## Gd$_{2}$CuO$_{4}$ (gadolinium cuprate) [#139]
PBE0 results
atomic volume: 12.8 Å3/atom
observed: volume = 12.75 Å³/atom (diffraction)

## thenardite (anhydrous sodium sulfate)
PBE+D3 results
total (electronic + ionic) dielectric constant: 5.5
observed: static permittivity = 7.9 (298 K)

## delta-tungsten carbide
BLYP results
atomic volume: 10.9 Å3/atom
observed: volume = 10.32 Å³/atom (diffraction)

## BaNiF$_{4}$ (barium nickel fluoride) [#36]
PBEsol results
remark: of the electrons alone, at long wavelengths
index of refraction (n): 1.82
birefringence: 0.281

## otavite (CdCO3) [R-3c]
rVV10 results
calculated smallest direct gap: 3.46 eV

## Mn$_{5}$Si$_{3}$O$_{12}$ [#230]
PBE results
ΔH$_{f}$: -1.99 eV atom⁻¹

## andradite garnet Ca$_{3}$Fe$_{2}$Si$_{3}$O$_{12}$
r2SCAN+U results
remark: in its own antiferromagnetic order
magnetic moment per atom: 0.00 Bohr magnetons per atom

## tetragonal Ru<sub>2</sub>CeSi<sub>2</sub> [I4/mmm]
revPBE results
site-resolved spin magnetic moment of Ce: 0.49 Bohr magnetons